DFT results

When the (11-20) surface of MnBi (P63/mmc) (6.3 Å film) is calculated with DFT (LDA), the electron work function is 4.41 eV.
We ran DFT-PBEsol on a neutral N monovacancy (VN) (next to 4 In and 2 Sc) in ScInN2 (P4/mmm) (relative to the pure elements, supercell of 32 atoms) (remark: doubtful: it includes the strain energy of another functional's geometry) and found that its defect formation energy is 1.76 eV.
We ran PBE+D3(BJ) on TiSn2Se6 (P-3m1) and found that its formation energy per atom is -0.58 eV atom⁻¹.
When the (100) face of LaNiBP (P4/nmm) (d_slab = 8.1 Å) is calculated with DFT-r2SCAN, the near-Fermi-level density of states (DOS, window half-width ≈ 0.2 eV) is 0.371 states/eV per atom.
When a Zn atom occupying an Ag lattice site (ZnAg) (site 3 of 3) in dyscrasite (Ag3Sb) (Pmm2) (Zn doping level: 16.7%) is calculated with rSCAN, the near-Fermi-level density of states (DOS, window half-width ≈ 0.4 eV) is 0.314 states/eV per atom.
In experiments on HfSiO4 (I41/amd), the volume is 10.73 Å³/atom (diffraction). We ran MACE-MPA-0 (machine-learned potential) on HfSiO4 (Fmmm) and found that its V/N is 24.0 Å³ per atom.
When a Li atom occupying a Zn lattice site (LiZn) in Mg4CdZnO6 (P-3m1) (1 of 4 replaced) is calculated with DFT-PBEsol, the unit cell dimension a is 3.033 Å, the length of lattice vector c is 15.00 Å, the average distance from the impurity site to the 6 nearest atoms is 2.167 Å and the per-atom volume change ΔV/V0 is -0.556 %.
When W2HfMoSe8 (P1) is calculated with r2SCAN+D3(BJ), the V/N is 21.2 Å³ per atom.
We ran DFT-r2SCAN on a neutral O interstitial (O_i) in TiGeO4 (P-421m) (relative to the pure elements, supercell of 24 atoms) and found that its defect formation energy is 2.14 eV.
When the (110) face of Cs2LiCl3 (Cmcm) (d_slab = 12.6 Å) is calculated with DFT-PBE, the mean NN distance is 2.708 Å, the film thickness (nucleus to nucleus) is 11.96 Å and the smallest interatomic separation is 2.265 Å.
When a neutral Si-on-Ir antisite in MgIr2Si (Fm-3m) (32-atom cell, from the pure elements) is calculated with revTPSS (remark: doubtful: it includes the strain energy of another functional's geometry), the defect formation energy is 2.36 eV.
When Al2In2P2AsSb (Pm) is calculated with DFT-PBEsol, the harmonic mean of the directional hole effective masses is 0.141 m0, the maximum phonon frequency at Γ (simulation cell) is 401.3 cm-1 and the ΔH_mix relative to In4P2AsSb (Pm) and Al4P2AsSb (Pm) is 12.23 meV atom⁻¹.